At the r2SCAN level, wurtzite CdTe (space group P6_3mc) (under 4 GPa) shows a volume of 33 Å³ per atom. Experimentally, CdTe (F-43m) at ambient pressure has a volume of 34.01 Å³/atom (diffraction).